Calculations on PtPdCo2 (P2_1/m) with GGA-PBEsol yield a density of 13.48 g/cm³, a mean distance to the nearest neighbour of 2.543 Å, a lattice constant a of 5.289 Å, a lattice constant b of 2.653 Å, a lattice constant c of 7.788 Å and a β of the conventional cell of 109.1 °.

Calculations on rock-salt europium(II) oxide with PBE+U yield a net magnetic moment of 3.50 μB per atom. Experiment gives it a saturation moment per atom of 3.4 μB (ground state).

With TPSS, we obtain for WSeTe (P-6m2) (remark: doubtful: it includes the strain energy of another functional's geometry) a formation energy of -0.26 eV per atom.

With GGA-PBE, we obtain for SrMgCuBi2 (P3m1) a theoretical band gap of 0.00 eV.

With GGA-PBEsol, we obtain for a nanosheet of TiBr2 (titanium(II) bromide) (-1.2% uniaxial strain along the shortest lattice vector) an electron affinity of 4.01 eV.

Calculations on Au4InSb (F-43m) with SevenNet-0 (machine-learned potential) yield a volume of 21.3 Å³ per atom.

With GW (G0W0@PBE), we obtain for ZnSiN2 (zinc silicon nitride) (R3m) (+1.5% biaxial strain parallel to (0001)) a theoretical smallest direct gap of 1.585 eV.

With GGA-PBEsol, we obtain for HgTiO3 (mercury titanate) (R-3c) (uniaxially strained by -2% along [1-100]) a mean electron effective mass of 0.42 electron masses.

Calculations on WNb2TaP4 (R3m) with GGA-PBE yield a formation energy of -0.34 eV per atom.

With GGA-PBE, we obtain for LiF (lithium fluoride) (2.5 GPa) a volume of 8.3 Å³ per atom. As measured, LiF (Fm-3m) at ambient pressure has a volume of 8.17 Å³/atom (diffraction).

Calculations on LiRhAl2 (Fm-3m) with CHGNet 0.3.0 (machine-learned potential) yield a volume of 13.7 Å³ per atom. In the lab, LiRhAl2 (Fm-3m) shows a volume of 13.35 Å³/atom (diffraction).

With LDA, we obtain for Ga4NPAs2 (Pmm2) (remark: doubtful) a density of states within about 0.2 eV of the Fermi level of 0.205 states/eV per atom.

With GGA-PBEsol, we obtain for NbLaBa2O6 (C2/m) a volume of 15.9 Å³ per atom. Experiment gives it a volume of 15.61 Å³/atom (300 K, diffraction).

With mBJ, we obtain for NaLiAs2Se4 (Cm) a mean electron effective mass of 0.12 electron masses.

Calculations on orthorhombic calcium dichloride (Pnnm) with LDA yield an elastic Debye temperature of 239.1 K.

Calculations on GaY3C (Pm-3m) with GGA-PBE yield a formation energy of -0.53 eV per atom.

With MACE-MPA-0 (machine-learned potential), we obtain for HgSn3S4 (R-3m) a formation energy of -0.31 eV per atom.

Calculations on PbGa2O4 (Cc) (-0.75% biaxial strain in the (001) plane) with LDA yield an energy relative to the unstrained cell of 0.716 meV/atom and a mean in-plane stress, positive in tension of -1.085 GPa.

Calculations on ordered Hg0.5Zn0.5S (Cm) with r²SCAN yield a hole mass (harmonic mean over directions) of 0.273 m_e.

Calculations on rock-salt zinc(II) oxide (-2% biaxial strain parallel to (111)) with PW91 yield a theoretical smallest direct gap of 2.037 eV. In the lab, unstrained ZnO (P63mc) shows a band gap of 3.4 eV.

With WC, we obtain for AlFe6Zr4Sb (P-3m1) (treated as non-magnetic) (remark: doubtful: it includes the strain energy of another functional's geometry) an energy relative to the ferromagnetic start of 193.9 meV per Fe atom.

With LDA (VWN), we obtain for Ni2PtFe (Cmmm) a density of states within about 0.2 eV of the Fermi level of 1.071 states/eV per atom, a mean Fermi velocity of 2.725 10⁵ m/s, a spin polarisation near the Fermi level of -57.98 % and a largest spin moment on one atom of 2.866 μB.

Calculations on AgCoO2 (silver cobaltite) (R-3m) (lattice fixed to that of NaCoO2) with revPBE yield an elastic constant C44 of 21.02 GPa and a Poisson's ratio (Hill average) of 0.422.

Calculations on Sc4GeO8 (C2/m) with GGA-PBEsol yield a mean distance from the Sc site to its first shell of neighbours of 2.088 Å.

With r²SCAN, we obtain for TiS (P63/mmc) (+1.5% biaxial strain in the (0001) plane) a volume of 15.1 Å³ per atom. In experiments on unstrained TiS (P63/mmc), the volume is 15.18 Å³/atom (diffraction).

Calculations on MoNbN2 (P-6m2) (+1.6% uniaxial strain along [0001], other dimensions held) with GGA-PBE yield a density of states within about 0.2 eV of the Fermi level of 0.506 states/eV per atom, a mean Fermi velocity of 3.594 10⁵ m/s, an energy relative to the unstrained cell of 4.797 meV/atom and a uniaxial stress, positive in tension of 9.268 GPa.

Calculations on NiCoSi4 (C2/m) with GFN1-xTB (tight binding) yield a volume of 14.2 Å³ per atom.

With GGA-PBE, we obtain for ordered Ga0.5Al1.5O3 (Cm) (uniaxially strained by -0.8% along [001]) a hole mass (harmonic mean over directions) of 3.817 m_e.

Calculations on CdAl4 (R-3m) (+2% uniaxial strain along [11-20]) with GGA-PBEsol (remark: doubtful) yield a density of states within about 0.2 eV of the Fermi level of 0.425 states/eV per atom.

Calculations on TiWO5 (Cc) (+2.4% biaxial strain in the (100) plane) with GGA-PBE yield a lattice constant a of 12.46 Å, a lattice constant b of 5.010 Å, a lattice constant c of 5.651 Å, a density of 6.049 g/cm³, a mean distance to the nearest neighbour of 1.815 Å and a shortest distance from W to its first shell of neighbours of 1.773 Å.

Calculations on InGaSeTe (P-6m2) (at 2 GPa) with r2SCAN+D4 yield a theoretical band gap of 0.18 eV.

Calculations on NbCuO3 (Cc) with r²SCAN yield an energy relative to the R-3c structure of -2.93 meV/atom.